According to MACE-MPA-0 (machine-learned potential), Fe2Ba3O5Te in P4/mmm has an atomic volume of 18.9 Å³ per atom.
According to PBEsol, Pb2GeSe3 in P3m1 (P3m1 order with 17% unlike pairs) has an atomic volume of 26.0 Å³ per atom.
At the SevenNet-l3i5 (machine-learned potential) level, rutile HfO2 shows an atomic volume of 12.7 Å³ per atom. Experiment gives HfO2 (P21/c) a volume of 11.53 Å³/atom (diffraction).
At the PBE+D3(BJ) level, WTaS2Se2 in P-6m2 shows an atomic volume of 19.3 Å³ per atom.